First-principles data

delafossite CuLaO₂
functional: PBE
lattice constant a: 3.866 Å
lattice constant c: 17.031 Å
experiment: a = 3.833, c = 17.092 Å (delafossite)

CdYCsSe₃ [Cmcm]
functional: BEEF-vdW
volume: 33.4 Å³/atom
experiment: volume 30.91 Å³/atom (153 K, diffraction)

VTl₃S₄ [I4̄3m], on the r2SCAN+rVV10 structure
functional: HSE06 with spin-orbit coupling
computed least direct gap: 2.70 eV
experiment: band gap 1.76 eV (cubic, photoconductivity)

Fe3C-type Pd₃Si
functional: PET-OMATPES (a learned potential that was trained on r2SCAN), at its own relaxed structure and not DFT's
volume: 14.6 Å³/atom

xenotime HoPO₄
functional: HSE06+D3
bulk modulus: 165 GPa
experiment: bulk modulus 152 GPa (zircon, single crystal, 300 K, high-pressure single-crystal XRD)

MnLuO₃ [P6₃cm]
functional: vdW-DF3-opt2
elastic constant C33: 349 GPa
elastic constant C44: 95.4 GPa
elastic constant C66: 55.1 GPa

rock-salt MgS [Fm3̄m]
functional: vdW-DF3-opt2
isotropic shear modulus: 55.7 GPa
isotropic Young's modulus: 135 GPa
isotropic Poisson's ratio: 0.210
elastic constant C11: 151 GPa
elastic constant C12: 40.7 GPa
elastic constant C13: 40.7 GPa

Fe₂SrAs₂ [I4/mmm]
functional: r2SCAN
remark: the same as without the splitting, since it is a metal in r²SCAN
highest phonon at Γ with LO-TO splitting: 256 cm⁻¹

zinc-blende BeTe
functional: r2SCAN+D4
volume: 22.4 Å³/atom

rock-salt TiN [Fm-3m]
functional: revTPSS
elastic constant C33: 635 GPa
elastic constant C44: 165 GPa
elastic constant C66: 165 GPa
experiment: C44 170 GPa (cubic)

Tl2Hg3Se4 [C2/c]
functional: r2SCANh
computed least direct gap: 2.20 eV
experiment: optical gap 1.57 eV (at an unstated temperature)

BeSO4 [I-4]
functional: AM05
computed band gap: 7.12 eV

YbCl₂ [Pbca]
functional: r2SCAN+rVV10
lattice constant a: 6.585 Å
lattice constant b: 12.816 Å
lattice constant c: 6.867 Å
experiment: a = 6.7, b = 13.18, c = 6.96 Å (diffraction, on the paper's own axes)

CuBaTeF [P4/nmm]
functional: LDA
volume: 21.2 Å³/atom

WCl₄ [C2/m]
functional: PBE
formation energy: -0.89 eV/atom
experiment: formation enthalpy -443 kJ/mol (298 K)

demicheleite-(Br) (BiSBr), on the r2SCAN+rVV10 structure
functional: r2SCAN0
computed band gap: 3.55 eV
experiment: band gap 1.88 eV (SbSI type)